Calculated properties

cubic BaTiO₃ in Pm3̄m, cubic, -0.5% strain applied along the [110] axis; PBEsol; mean electron effective mass 0.57 electron masses [lab value: unstrained BaTiO3 (phase not stated): electron mass 10 m_e (smallest effective mass, slightly oxygen-deficient)]
Eu₃Ir₄Pb₄ in I4̄3m, cubic; PBE+U; lattice constant a 8.317 Å
Al2TeSe in R3m; PBE+D3(BJ) (remark: doubtful); mean electronic relative permittivity 7.735; long-wavelength refractive index (mean over directions) 2.781
Mg2YCAs in P4mm; PET-OMAD-S (machine-learned potential); formation energy -0.48 eV per atom
Fe₂Pt in R32, rhombohedral; PBEsol (remark: doubtful); lattice constant c 12.88 Å
Pt₂Al₃ in P3̄m1, trigonal, pressurized to 4 GPa; LDA; volume 15.3 Å³ per atom
TaSi2 in I4/mmm, on the lattice of ZrSi2; r2SCAN (remark: without LO-TO splitting); highest zone-center phonon frequency 224 cm⁻¹
Ca₂TiVO₆ in P4/mmm, tetragonal; r2SCAN; formation energy -3.22 eV per atom
ordered Sb₂Se₁.₅Te₁.₅ in P1̄, triclinic, biaxial ε_∥ = +2%, (001) plane; r2SCAN+D3(BJ); volume 30.5 Å³ per atom
Rb₃As₅O₉ in P31m, trigonal; r2SCAN; elastic constant C13 7.90 GPa; elastic constant C33 26.51 GPa; elastic constant C44 4.00 GPa; Poisson's ratio (Hill average) 0.305
TiPt₂CoSi₄ in Pm, monoclinic; r2SCAN; density of states within about 0.2 eV of the Fermi level 0.297 states/eV per atom
Ba2IrO4 in I4/mmm, +3% uniaxial strain along [100], other dimensions held; MACE-MPA-0 (machine-learned potential) (remark: without LO-TO splitting); highest zone-center phonon frequency 487 cm⁻¹
ordered Mg₀.₅Hg₀.₅Se in P3m1, trigonal, -2.25% strain applied along the [11̄00] axis; SevenNet-l3i5 (machine-learned potential); volume 28.8 Å³ per atom
Ti2MoCN2 in P3m1; PBEsol; volume 9.6 Å³ per atom
AlCl₃, ultrathin sheet; r2SCAN; lattice constant a 5.945 Å; mean distance to the nearest neighbour 2.323 Å; height between the outermost atoms 2.651 Å; shortest distance from Cl to its first shell of neighbours 2.323 Å; longest distance from Cl to its first shell of neighbours 2.323 Å
HfSSe in P3m1, trigonal; PBE+D3(BJ); elastic constant C33 44.71 GPa; elastic constant C44 12.77 GPa
ordered In₀.₂₅Ga₀.₇₅Te₀.₂₅Se₀.₇₅ in P3m1, trigonal, biaxial ε_∥ = +3%, (0001) plane; PBE+D3(BJ); lattice constant a 4.024 Å; lattice constant c 15.91 Å; density 5.125 g/cm³; mean distance to the nearest neighbour 2.569 Å; shortest distance from Te to its first shell of neighbours 2.788 Å; longest distance from Te to its first shell of neighbours 2.788 Å
Ag₂BiSb in P6̄m2, hexagonal; PBE; formation energy 0.08 eV per atom
rubidium-intercalated graphite (RbC₈), +2.4% strain applied along the [010] axis; revPBE+D3(BJ) (remark: doubtful); density of states within about 0.4 eV of the Fermi level 0.187 states/eV per atom
BaSrZr2O6 in P4/mmm; r2SCAN; mean electron effective mass 0.51 electron masses
rock-salt ScN in Fm-3m, +0.8% biaxial strain in the (001) plane; PBEsol (remark: without LO-TO splitting); highest zone-center phonon frequency 320 cm⁻¹ [lab value: ScN (Fm-3m): highest zone-centre phonon 340.7 cm⁻¹ (film, spectroscopic ellipsometry)]
CdSiSe₂ in P6̄m2, hexagonal; LDA; volume 24.8 Å³ per atom
Pb₃P₂As₄I₄ in P3m1, trigonal, cell parameters taken from Ba₃P₂As₄I₄; PBE; mean distance to the nearest neighbour 2.546 Å; mean distance from the Pb site to its first shell of neighbours 3.550 Å
Ba₂AgSb in Fm3̄m, cubic, under biaxial strain of +1% in the (110) plane, other dimensions fixed; PBE; energy relative to the unstrained cell 1.367 meV/atom; mean in-plane stress, positive in tension 0.651 GPa
ordered CoGe₀.₅Si₀.₅ in P4/mmm, tetragonal, cell parameters taken from Ru₂GeSi; PBEsol; Drude plasma energy (along c) 4.065 eV; resistivity times mean free path, ρλ (mean over directions) 11.34 10⁻¹⁶ Ω m²; resistivity times mean free path, ρλ (in the basal plane) 9.858 10⁻¹⁶ Ω m²; resistivity times mean free path, ρλ (along c) 16.21 10⁻¹⁶ Ω m²
WZ InP; PBE; formation energy -0.24 eV per atom [lab value: InP (F-43m): formation enthalpy -88.7 kJ/mol (298 K)]
rock-salt MoN in Fm-3m, on the lattice of TiN; PET-MAD-S 1.6 (machine-learned potential); elastic constant C11 699.5 GPa; elastic constant C12 169.0 GPa; elastic constant C44 -64.18 GPa
Ge₃Si₂C₃ in P3m1, trigonal; PBE; lattice constant a 3.299 Å; lattice constant c 11.78 Å; density 4.635 g/cm³; mean distance to the nearest neighbour 1.962 Å
LaLuGeI₂, ultrathin sheet; PBE (remark: doubtful); electron affinity 4.26 eV
B2 BeNi, biaxial ε_∥ = -1.6%, (001) plane; PBEsol; density 6.552 g/cm³; mean distance to the nearest neighbour 2.235 Å; shortest distance from Be to its first shell of neighbours 2.235 Å; longest distance from Be to its first shell of neighbours 2.235 Å; strain normal to the (001) plane 2.754 % [lab value: unstrained BeNi (B2, Pm-3m): density 6.25 g/cm³]
ordered Sn₀.₄Ge₀.₆S₀.₂Se₀.₈ in Cm, monoclinic, biaxial ε_∥ = +0.5%, (001) plane; r2SCAN; strain normal to the (001) plane -0.433 %
kyawthuite (BiSbO₄) in C2/c, monoclinic, biaxial ε_∥ = +1%, (001) plane; PBEsol; lowest optical phonon at the zone centre (negative if imaginary) 50.98 cm⁻¹; mean electronic relative permittivity 5.614; long-wavelength refractive index (mean over directions) 2.369